1. Li$_9$Ti$_{10}$Ni$_{10}$Al$_{11}$ (P$\bar{4}$m2, No. 115): r2SCAN volume 12.9 Å³ per atom
2. Li$_3$LaSb$_2$ (P$\bar{3}$m1, No. 164): r2SCAN volume 23.2 Å³ per atom
3. ErZnAsO (P4/nmm, No. 129): r2SCAN volume 16.8 Å³ per atom
4. AgI (Pnma, No. 62): r2SCAN volume 34.1 Å³ per atom; vs experiment: AgI (P6mm): volume 34.45 Å³/atom (diffraction)
5. Cr$_4$O$_5$(OH)$_3$ (Cm, No. 8): r2SCAN+U volume 8.2 Å³ per atom
6. As (Pmmn, No. 59): r2SCAN volume 27.2 Å³ per atom; vs experiment: As (R-3m): volume 21.53 Å³/atom (diffraction)
7. Mn$_2$RuPt (Fm$\bar{3}$m, No. 225): PBE volume 14.1 Å³ per atom
8. ordered UAs$_{0.5}$P$_{0.5}$ (P2/m, No. 10): r2SCAN volume 24.5 Å³ per atom